Calculated properties

Calculations on InAlF6 in R-3 with r²SCAN+rVV10 yield a calculated energy gap of 6.24 eV. With r2SCAN, we obtain for orthorhombic DyScS3 in Pnma, No. 62 (remark: 4f levels left out) a calculated energy gap of 2.11 eV. With r²SCAN+D4, we obtain for B2SeS in P2/m a calculated energy gap of 2.02 eV. Calculations on orthorhombic V2Co2B6H in Amm2, No. 38 with r2SCAN yield a calculated energy gap of 0.00 eV. With HSE06, we obtain for orthorhombic TlCl in Cmcm, No. 63 a calculated energy gap of 3.02 eV. In the lab, TlCl (Pm-3m) shows a band gap of 3.2 eV (single crystal, luminescence excitation spectra). With PBE, we obtain for ZrCuAs2 in P4/nmm a calculated energy gap of 0.00 eV. With r2SCAN, we obtain for rhombohedral LaSmThAl6 in R3m, No. 160 (remark: 4f levels left out) a calculated energy gap of 0.00 eV. Calculations on orthorhombic TlCuHfSe3 in Cmcm, No. 63 with HSE06 yield a calculated energy gap of 1.24 eV.